Simulation summary

SevenNet-0 (machine-learned potential) predicts that the Au-Ag-In compound Au<sub>3</sub>Ag<sub>4</sub>In<sub>5</sub> (Cm) (under biaxial strain of -1.5% in the (010) plane) has a V/N of 20.8 Å³/atom.
r²SCAN predicts that Ru2Ni (P4/nmm) (+1% biaxial strain in the (100) plane) has a V/N of 12.8 Å³/atom.
rSCAN predicts that La<sub>2</sub>ZnVO<sub>6</sub> (lanthanum zinc vanadium oxide) (P4/mmm) has a density of electronic states g(E) within roughly 0.2 eV on either side of the Fermi level of 0.277 states/eV per atom, a spin polarization P close to the Fermi level of 86.63 % and a highest spin magnetic moment among all atomic sites of 1.055 Bohr magnetons.
SevenNet-l3i5 (machine-learned potential) predicts that an atomically thin sheet of Hf<sub>2</sub>ZrSe<sub>6</sub> (hafnium zirconium selenide) (-1.5% in-plane biaxial strain) has a ΔE vs. the undeformed cell of 4.366 meV/atom and a mean normal membrane stress (tension positive) of -1.167 N/m.
r²SCAN predicts that the Zn-Al compound ZnAl<sub>2</sub> (P-3m1) (under biaxial strain of -3% in the (0001) plane, other dimensions fixed) (remark: doubtful: the k-mesh, or the interpolation on it, may be too coarse) has a lowest optical-branch frequency at the BZ center (negative for an imaginary mode) of 104.1 cm-1.
HSE06@PBE predicts that Cs<sub>2</sub>CdSe<sub>2</sub>O<sub>6</sub> (R-3m) has a calculated energy gap of 5.33 eV.
r2SCAN0 gives BaSrTiSnO<sub>6</sub> (P4/nmm) (remark: doubtful: it includes the strain energy of another functional's geometry) a ΔE vs. I-4 order of -8.197 meV/atom.
r²SCAN predicts that an atomically thin sheet of TaZrMoSe6 (remark: doubtful) has a spin polarization P close to the Fermi level of 14.42 %.
MACE-MPA-0+D3(BJ) (machine-learned potential) gives Li2HfTeO6 (R3) an elastic modulus C<sub>44</sub> of 111.2 GPa, a VRH Poisson's ratio of 0.213, a polycrystalline P-wave velocity of 6.228 km s⁻¹, a polycrystalline transverse sound velocity of 3.761 km s⁻¹ and an elastic Debye temperature θ<sub>D</sub> of 560.7 K.
revTPSS gives alpha-germanium monosulfide (Pnma) a V/N of 18.7 Å³/atom. Experimentally, GeS (Pnma) has a volume of 20.48 Å³/atom (diffraction).
GGA-PBEsol predicts that Hg<sub>3</sub>S<sub>2</sub>Se (P3m1) (remark: doubtful) has a heat of formation of -0.18 eV atom⁻¹.
MS2 gives K2SnGeCl6 (Pm) (remark: doubtful) a reciprocal of the direction-averaged inverse hole effective mass of 1.016 mₑ.
GGA-PBE predicts that an atomically thin sheet of VNbS<sub>4</sub> (vanadium niobium sulfide) (uniaxially strained by +2% along a shortest lattice vector, transverse dimensions unchanged) has a magnetization M of 0.29 μB per atom.
GGA-PBEsol gives CuGaW2O8 (P2) (+1.5% biaxial strain in the (001) plane) a largest W–ligand distance in the first coordination shell of 2.051 Å and a strain along the (001) plane normal of -1.208 %.
PET-OMat-S (machine-learned potential) predicts that the Au-Pd-Sn compound AuPdSn<sub>2</sub> (P-31m) has a V/N of 22.1 Å³/atom.
PW91 gives HgPtAs<sub>2</sub> (mercury platinum arsenide) (R3m) a density of electronic states g(E) within roughly 0.2 eV on either side of the Fermi level of 0.544 states/eV per atom and a Fermi-surface average of v<sub>F</sub> of 5.968 10⁵ m/s.
PBE+D3(BJ) gives SnMgO<sub>2</sub> (tin magnesium oxide) (P4mm) a V/N of 17.1 Å³/atom.
r²SCAN predicts that an atomically thin sheet of Sn<sub>3</sub>SSe<sub>5</sub> has a reciprocal of the direction-averaged inverse hole effective mass of 0.404 mₑ.
GGA-PBEsol gives the Ni-Ag-Cu-Sn compound Ni<sub>4</sub>AgCuSn<sub>2</sub> (R-3m) a length of lattice vector a of 4.231 Å, a c-axis lattice parameter of 20.85 Å, a D<sub>calc</sub> of 9.918 g/cc, a mean nearest-neighbour (NN) spacing of 2.533 Å, a minimum first-shell coordination distance d<sub>min</sub> of Sn of 2.537 Å and a largest Sn–ligand distance in the first coordination shell of 3.000 Å.
GGA-PBEsol gives ZrPtGe (zirconium platinum germanide) (F-43m) a low-frequency dielectric constant of 20.8.
GGA-PBE predicts that WIrO<sub>4</sub> (tungsten iridium oxide) (Pmmm) (ε_[100] = -1%, uniaxial) has a largest W–ligand distance in the first coordination shell of 2.060 Å.
HSE03 gives an atomically thin sheet of ordered Hf<sub>0.5</sub>Zr<sub>0.5</sub>SSe (-1% in-plane biaxial strain) an E<sub>vac</sub> − E<sub>VBM</sub> of 6.12 eV.
LAK predicts that Pb<sub>3</sub>ZrNb<sub>2</sub>O<sub>9</sub> (lead zirconium niobium oxide) (P4/mmm) (under biaxial strain of +2% in the (001) plane) has a density of electronic states g(E) within roughly 0.4 eV on either side of the Fermi level of 0.310 states/eV per atom.
GGA-PBEsol predicts that BaPbTi<sub>2</sub>O<sub>6</sub> (barium lead titanium oxide) (Amm2) (under biaxial strain of -0.75% in the (001) plane) has a calculated energy gap of 2.21 eV.